Task: estimate the r2SCAN+rVV10 result for Nb$_{4}$TaN$_{5}$ in R$\bar{3}$m, no. 166.
Answer: volume per atom 10.9 Å³/atom

Experiment gives CdTe (F-43m) a volume of 34.01 Å³/atom (diffraction).
Q: What does DFT-LDA give for CdTe?
A: The volume per atom is 32.8 Å³/atom.

Task: estimate the optB88-vdW result for PtSn$_{2}$S$_{3}$Se$_{3}$ in Cm, no. 8 (ε$_{biax}$ = +2.4% in the (001) plane).
Answer: volume per atom 24.0 Å³/atom

Q: What does MACE-MPA-0 (machine-learned potential) give for Al$_{4}$CuCoO$_{8}$ in F$\bar{4}$3m, no. 216?
A: The volume per atom is 9.8 Å³/atom.